First-principles data

| Compound | Space group | Theory | Remark | Highest optical phonon frequency at Γ [1/cm] | measured |
|---|---|---|---|---|---|
| F2 Fe1 S6 | P-1 | r2SCAN+rVV10 | has imaginary modes; without LO-TO splitting | 512 | - |
| Pt2 S3 | R-3m | r2SCAN+rVV10 | without LO-TO splitting | 343 | - |
| ordered Hg0.5Zn0.5Te | R3m | r2SCAN+rVV10 | without LO-TO splitting | 175 | - |
| O3 Pd1 Zn1 | R-3 | DFT (r2SCAN) | without LO-TO splitting | 642 | - |
| perovskite FeTiO3 | Pnma | r2SCAN+U | has imaginary modes; without LO-TO splitting | 758 | FeTiO3 (ilmenite, R-3): highest zone-centre phonon 681.7 cm⁻¹ (300 K, Raman spectroscopy) |
| F1 Ge1 O3 P1 | P2_1/c | r2SCAN+rVV10 | without LO-TO splitting | 1205 | - |
| Ba1 Eu2 O5 Pt1 | P-4b2 | PBEsol+U | without LO-TO splitting | 723 | - |
| N1 Te3 Y3 | P2_1/c | r2SCAN+rVV10 | without LO-TO splitting | 564 | - |
| Ba3VO5 | P4/ncc | r2SCAN+U | has imaginary modes; without LO-TO splitting | 813 | - |
| Se3 Ta1 | P2_1/m | r2SCAN+rVV10 | without LO-TO splitting | 263 | - |
| Mg1 Mn2 O6 Zn1 | R3 | r2SCAN+U | without LO-TO splitting | 684 | - |
| C4H12BKO12Sr | P1 | r2SCAN+rVV10 | without LO-TO splitting | 3760 | - |
| Cl2 Co2 O4 Sr3 | I4/mmm | r2SCAN+U | without LO-TO splitting | 506 | - |
| Ba1 La2 Se4 | Cmcm | r2SCAN+rVV10 | without LO-TO splitting | 206 | - |
| Al1 F5 Zn1 | C2/c | DFT (r2SCAN) | has imaginary modes; without LO-TO splitting | 697 | - |
| B6 Ba2 Mg1 O12 | R-3 | DFT (r2SCAN) | without LO-TO splitting | 1548 | - |
| KVO(PO4) | P212121 | r2SCAN+U | without LO-TO splitting | 1148 | - |
| In4 S2 Se3 | C2/m | r2SCAN+rVV10 | without LO-TO splitting | 259 | - |
| Bi1 Ge1 In1 O5 | C2/c | DFT (r2SCAN) | has imaginary modes; without LO-TO splitting | 779 | - |
| MgV2O4 | Cm | r2SCAN+U | without LO-TO splitting | 684 | - |
| O2 Pr2 Se1 | P-3m1 | DFT (r2SCAN) | without LO-TO splitting | 416 | - |
| Ba3 Mn2 O9 Ti1 | P6_3/mmc | r2SCAN+U | without LO-TO splitting | 745 | - |
| ε-Fe2O3 | - | r2SCAN+U | without LO-TO splitting | 736 | Fe2O3 (corundum-type alpha, R-3c): highest zone-centre phonon 614 cm⁻¹ (powder, Raman) |
| CsCl-type RuSi | - | DFT (r2SCAN) | without LO-TO splitting | 233 | - |
| As2 Ca2 Mg2 O1 | I4/mmm | DFT (r2SCAN) | without LO-TO splitting | 422 | - |
| angelellite (Fe4O3(AsO4)2) | - | r2SCAN+U | without LO-TO splitting | 866 | - |
| Ba2 Cu3 F12 | P-1 | PBEsol+U | without LO-TO splitting | 523 | - |
| Li2C6H4O8S2·2H2O | P-1 | r2SCAN+rVV10 | without LO-TO splitting | 3552 | - |
| β-HfNCl | - | r2SCAN+rVV10 | without LO-TO splitting | 635 | highest zone-centre phonon 633 cm⁻¹ (Raman spectroscopy) |
| F6 Gd1 K3 | P2_1/c | DFT (r2SCAN) | without LO-TO splitting | 459 | - |
| Cd1 P2 | Pna2_1 | DFT (r2SCAN) | without LO-TO splitting | 464 | Cd1 P2 (P43212): highest zone-centre phonon 465.7 cm⁻¹ (single crystal, infrared reflectance) |
| LaAuOS | Cmme | DFT (r2SCAN) | without LO-TO splitting | 448 | - |